Calculated properties

Q: What does PBE0@PBE give for GaAl2PAs2 (No. 119) (+2% (001) biaxial strain)?
A: The calculated smallest direct gap is 2.366 eV.

Measurements on BeTe (F-43m) find a smallest direct gap of 4.1 eV (298 K).
Task: estimate the HSE06 result for B3 BeTe.
Answer: calculated smallest direct gap 4.480 eV

As measured, TiO2 (P42/mnm) has a smallest direct gap of 3.2 eV (rutile).
Task: estimate the AM05 result for rutile (TiO2).
Answer: calculated smallest direct gap 1.833 eV

Task: estimate the PBEsol result for AlScO3 (P3m1) (at 4.5 GPa).
Answer: calculated smallest direct gap 3.754 eV

Task: estimate the PBE0@PBE result for SnSi2O6 (No. 5) (at p = 8 GPa).
Answer: calculated smallest direct gap 6.019 eV

Q: What does GLLB-SC give for an atomically thin sheet of GeInSbSe4?
A: The calculated smallest direct gap is 1.087 eV.

Q: What does HSE06@PBE give for InAlO3 (No. 155)?
A: The calculated smallest direct gap is 4.732 eV.

Q: What does PBE give for K2CuAs (No. 63)?
A: The calculated smallest direct gap is 1.124 eV.

Task: estimate the r2SCAN result for In2GaAlO6 (No. 146) (-3% uniaxial strain parallel to [11-20]).
Answer: calculated smallest direct gap 2.885 eV

Q: What does HSE06@PBE give for MgCd2Te3 (No. 156)?
A: The calculated smallest direct gap is 1.671 eV.

In the lab, MgZnO2 (alloy, P63mc) shows a band gap of 4.5 eV (film).
Task: estimate the LDA result for MgZnO2 (P3m1) (-3% biaxial strain in the (0001) plane).
Answer: calculated smallest direct gap 1.586 eV

Experimentally, unstrained GaI3O9 (P63) has a band gap of 3.94 eV (powder, optical measurement).
Task: estimate the HSE06@PBE result for GaI3O9 (No. 173) (+3.6% (0001) biaxial strain).
Answer: calculated smallest direct gap 4.796 eV

Experimentally, unstrained Si (Fd-3m) has a smallest direct gap of 3.4 eV (300 K).
Q: What does HSE03 give for R8 Si (+2% (0001) biaxial strain)?
A: The calculated smallest direct gap is 1.322 eV.

Task: estimate the GW (G0W0 from PBE) result for Rb2AuCuO2 (C2/m).
Answer: calculated smallest direct gap 2.011 eV

Q: What does PBEsol give for Mg2TiZrO6 (P4/mcc)?
A: The calculated smallest direct gap is 2.488 eV.

Task: estimate the PBE result for ordered Hg0.5Zn0.5S (No. 8) (biaxially strained by +1.6% in the (001) plane, cell otherwise fixed).
Answer: calculated smallest direct gap 0.380 eV